HSE06+D3(BJ) gives TiPt2S2Se4 (space group P3m1) (-0.5% biaxial strain in the (0001) plane) a volume of 19.1 Å³/atom.

r²SCAN predicts that BaZnO2 (space group Cmcm) (at 10 GPa) has a volume of 14.3 Å³/atom. Experimentally, BaZnO2 (P3121) at ambient pressure has a volume of 17.00 Å³/atom (diffraction).

MACE-MPA-0 (machine-learned potential) predicts that orthorhombic Au2SiS3 (space group Cmc21) has a volume of 23.6 Å³/atom.

r²SCAN predicts that trigonal GeSn6C (space group P3m1) has a volume of 28.6 Å³/atom.

PET-OMAD-S (machine-learned potential) predicts that cubic ScZrW4 (space group F-43m) has a volume of 18.1 Å³/atom.

SG4 predicts that monoclinic Mg4NbS3O2 (space group Cm) has a volume of 14.2 Å³/atom.

vdW-DF-cx predicts that hexagonal Ba2AgCuP2 (space group P-6m2) has a volume of 24.1 Å³/atom.

vdW-DF2 gives MgSiP2 (space group Cm) a volume of 22.4 Å³/atom. When MgSiP2 (I-42d) is measured, the volume is 20.65 Å³/atom (diffraction).

HSE06 gives cubic CuPd2In (space group Fm-3m) a volume of 15.5 Å³/atom.

r²SCAN gives Sc2GaAlN4 (space group P3m1) a volume of 12.6 Å³/atom.

HSE06+D3 gives γ-InSe (space group R3m) a volume of 30.1 Å³/atom.

r²SCAN predicts that tetragonal BaMgBiF (space group P4/nmm) (under biaxial strain of -2% in the (001) plane) has a volume of 26.5 Å³/atom.

PET-OMat-S (machine-learned potential) gives tetragonal AsTe (space group I4/mmm) a volume of 27.8 Å³/atom.

optPBE-vdW gives rhombohedral silicon phosphide (space group R-3m) (1.5 GPa) a volume of 20.3 Å³/atom. Experimentally, SiP (Cmc21) at ambient pressure has a volume of 20.64 Å³/atom (293 K, diffraction).

PET-OMat-S (machine-learned potential) predicts that monoclinic Zr3TiZn2N2 (space group Pm) has a volume of 15.5 Å³/atom.

PBEsol predicts that Nb2WCN2 (space group Amm2) has a volume of 10.6 Å³/atom.